DFT results

Task: estimate the LDA result for BaCu2Se2 (Pnma).
Answer: computed band gap 0.61 eV
Experiment gives it an optical gap of 1.8 eV (roughly, at room temperature, by optical transmission and diffuse reflectance, on a polycrystal).

Q: What does TASK give for tetragonal HfZrRuNi (P4mm)?
A: The computed band gap is 0.00 eV.

Task: estimate the HSE06 result for trigonal Hf3SnSe7Te (P3m1) (biaxial ε∥ = +1.6%, (0001) plane).
Answer: computed band gap 0.00 eV

Task: estimate the rev-vdW-DF2 result for Co2Ga3 (P-3m1) (+1% uniaxial strain along [0001]).
Answer: computed band gap 0.00 eV

Q: What does HSE06 give for tetragonal K3Na2AuO2Te (P-4m2)?
A: The computed band gap is 2.65 eV.

Task: estimate the rev-vdW-DF2 result for hexagonal ZnSnSSe (P63mc) (biaxial ε∥ = +1%, (0001) plane).
Answer: computed band gap 0.76 eV

Task: estimate the HSE06 result for Mn2Hf2CSi2 (I4/mmm).
Answer: computed band gap 0.00 eV

Task: estimate the PBEsol result for tetragonal Mn5Tl2Al (I4/mmm) (remark: not the ground state).
Answer: computed band gap 0.00 eV

Task: estimate the PBEsol+D3(BJ) result for triclinic C18H14O2Se2 (P-1) (biaxial ε∥ = -0.75%, (010) plane).
Answer: computed band gap 0.61 eV

Task: estimate the HSE06 result for rhombohedral Ta6Pt7 (R-3m).
Answer: computed band gap 0.00 eV

Task: estimate the TPSS result for rhombohedral InAl3Sb2As2 (R3m).
Answer: computed band gap 0.00 eV

Task: estimate the BLYP result for Ag2AlGaS2Te2 (C2).
Answer: computed band gap 0.88 eV

Q: What does HSE06 give for trigonal MoSiGe (P3212) (biaxial ε∥ = -0.75%, (11-20) plane)?
A: The computed band gap is 0.50 eV.

Q: What does PBEsol give for monoclinic Sr4Ga2Ge2BiAs (Pm)?
A: The computed band gap is 0.00 eV.

Q: What does HSE06 give for orthorhombic AgAu2Sn (Cmc21)?
A: The computed band gap is 0.00 eV.

Q: What does HSE06 give for Y2OsNiGe4 (Amm2)?
A: The computed band gap is 0.00 eV.

Q: What does HSE06 give for trigonal barium silicide (biaxial ε∥ = -1.5%, (11-20) plane)?
A: The computed band gap is 0.00 eV.
Experimentally, unstrained BaSi2 (phase not stated) has a band gap of 1.3 eV (indirect, approximate).

Q: What does PBEsol give for orthorhombic SrCdCu4O6 (Pmm2)?
A: The computed band gap is 0.00 eV.

Task: estimate the r2SCAN+rVV10 result for trigonal In7GaSe5S3 (P3m1) (at 1.5 GPa).
Answer: computed band gap 0.79 eV

Q: What does mBEEF give for tetragonal ScRuC2 (P4/nmm) (lattice parameters set to ScFeC2 values)?
A: The computed band gap is 0.00 eV.

Task: estimate the r2SCAN result for CaY3Zn8 (R3m).
Answer: computed band gap 0.00 eV

Task: estimate the Hartree-Fock result for chalcopyrite CuBS2 (sheared by +2.25% between the [110] and [001] axes).
Answer: computed band gap 9.37 eV
Experimentally, CuBS2 (I-42d) has an optical gap of 3.61 eV (at an unstated temperature, by diffuse reflectance, on a powder).

Q: What does HSE06 give for Ba2LaTaO6 (R-3) (+1.5% uniaxial strain along [1-100], other dimensions held) (remark: doubtful: the cells may differ in a second way, such as a distortion that only some of them made, so their differences needn't come from the stated change)?
A: The computed band gap is 5.06 eV.

Q: What does PBEsol give for cubic elemental lead (Im-3m) (ε_[001] = +0.5%, uniaxial)?
A: The computed band gap is 0.00 eV.
In experiments on unstrained Pb (phase not stated), the band gap is 0 eV (a metal, no gap).

Task: estimate the HSE06 result for tetragonal Cu2CdSiS4 (I-42m).
Answer: computed band gap 2.33 eV
Experimentally, Cu2CdSiS4 (wurtz-stannite, Pmn21) has a band gap of 2.45 eV (300 K, indirect).

Task: estimate the LAK result for hexagonal Cu6AlSn (P-6m2) (lattice parameters set to Cu6InSn values).
Answer: computed band gap 0.00 eV

Task: estimate the HSE06 result for orthorhombic Ag5In2 (Cccm).
Answer: computed band gap 0.00 eV

Q: What does HSE06 give for NbMo5 (Cmmm)?
A: The computed band gap is 0.00 eV.

Task: estimate the LDA result for Sc5CoGa4 (P4/mmm) (-1% biaxial strain in the (001) plane).
Answer: computed band gap 0.00 eV

Q: What does HSE06 give for monoclinic Ca2LaYIn4Si4 (C2/m)?
A: The computed band gap is 0.00 eV.

Q: What does PBEsol give for Ba2Au6AlTl5 (Pm)?
A: The computed band gap is 0.00 eV.

Task: estimate the LDA result for hexagonal BiSF (P63mc) (lattice parameters set to BiSeF values).
Answer: computed band gap 1.51 eV